First-principles data

When ScMnSi [P4/nmm, No. 129] is calculated with DFT (r2SCAN), the DOS near EF (about ±0.2 eV) is 0.489 states/eV per atom, the spin polarisation near the Fermi level is -0.14 %, the G_VRH is 76.80 GPa, the VRH Young's modulus is 188.8 GPa, the single-crystal elastic constant C11 is 188.5 GPa and the single-crystal elastic constant C12 is 100.8 GPa.
We ran DFT (r2SCAN) on K₄BeAsP [R3m, No. 160] and found that its formation enthalpy is -0.54 eV/atom.
When lead metaniobate (PbNb₂O₆) [Pmma, No. 51] is calculated with DFT-PBEsol, the formation enthalpy is -2.40 eV/atom.
We ran DFT (r2SCAN) on TiRuO₃ [R3̄m, No. 166] and found that its theoretical electronic band gap is 0.00 eV.
We ran optB88-vdW on infinite-layer SrCuO2 [P4/mmm] and found that its single-crystal elastic constant C13 is 43.02 GPa, its single-crystal elastic constant C33 is 169.0 GPa, its single-crystal elastic constant C44 is 53.92 GPa, its νH is 0.249, its isotropic aggregate VP is 6.029 km s⁻¹ and its polycrystalline shear wave velocity is 3.484 km s⁻¹.
We ran DFT (r2SCAN) on LuCo2As2 [I4/mmm] and found that its formation enthalpy is -0.65 eV/atom.
When Pb₅Se₂I₆ [C2/m, No. 12] (on the lattice of Pb5S2I6) is calculated with DFT (LDA) (remark: doubtful), the harmonic average of the effective mass of holes over crystal directions is 0.623 m_0.
We ran vdW-DF3-opt2 on Ge₃S₂Te₄ [P3m1, No. 156] (at 1 GPa) and found that its V/N is 24.1 Å³/atom.
When CdRhF₆ [R3̄, No. 148] is calculated with MS0 (remark: doubtful: it includes the strain energy of another functional's geometry), the formation enthalpy is -1.83 eV/atom.
We ran DFT-PBEsol on Pd₃Co₄Ru [Cm, No. 8] and found that its V/N is 12.5 Å³/atom.
We ran DFT (r2SCAN) on TiAlRu [Pmma] and found that its incompressibility is 152 GPa.
We ran SevenNet-0+D3(BJ) (machine-learned potential) on LiScPb₂O₆ [R3, No. 146] (remark: without LO-TO splitting) and found that its highest optical phonon frequency at Γ is 584 cm^-1.
Experimentally, TlF (Pma2) has a volume of 20.52 Å³/atom (diffraction). We ran r2SCAN+rVV10 on thallium fluoride (TlF) [Cmcm, No. 63] and found that its V/N is 21.7 Å³/atom.
We ran PBEsol+DMFT on VWGe [P4/nmm, No. 129] and found that its theoretical electronic band gap is 0.00 eV.
We ran DFT (r2SCAN) on Sc₂MnGa [P4/mmm, No. 123] and found that its net spin moment is 0.74 Bohr magnetons per atom.
We ran PET-OMat-S (machine-learned potential) on RuPd3Ge2Si2 [P4mm] and found that its V/N is 14.9 Å³/atom.
When Sc₃TiSn₂N₂ [P3m1, No. 156] (-1.6% biaxial strain in the (0001) plane) is calculated with DFT (r2SCAN), the unit cell dimension a is 3.194 Å, the c-axis lattice parameter is 14.34 Å, the density is 5.875 g/cm³, the ⟨dNN⟩ is 2.385 Å, the shortest N–neighbor distance in the first coordination shell is 2.137 Å and the longest N bond length in the first coordination shell is 2.207 Å.
We ran SCAN on HgSnSeTe [Amm2, No. 38] (remark: doubtful) and found that its average band velocity magnitude at EF is 10.48 10⁵ m/s.
When MgZn₂Te₃ [Imm2, No. 44] is calculated with DFT (LDA), the formation enthalpy is -0.53 eV/atom.
When K2TiBr4I2 [C2/m] (at 6 GPa) is calculated with SCAN, the strong-absorption onset (α = 10 μm⁻¹) is 1.508 eV, the 589 nm reflectivity is 25.12 %, the index of refraction at 589 nm is 2.357, the imaginary refractive index (589 nm) is 1.150, the index of refraction at 193 nm is 1.937 and the imaginary refractive index (193 nm) is 0.369.
We ran DFT-PBEsol on Ga₃AsSb₂ [Cm, No. 8] and found that its DOS near EF (about ±0.2 eV) is 0.374 states/eV per atom.
We ran HISS on Ta₃VCo₂ [Fmm2, No. 42] and found that its theoretical electronic band gap is 0.00 eV.
When YSc4GaN6 [P3m1] (on the lattice of YSc4InN6) is calculated with evGW0@r2SCAN, the theoretical electronic band gap is 1.30 eV.
We ran LDA+U+SOC on KNdSe2 [R-3m] (remark: not the ground state) and found that its maximum local spin moment is 2.784 Bohr magnetons and its maximum absolute local orbital moment is 4.416 Bohr magnetons.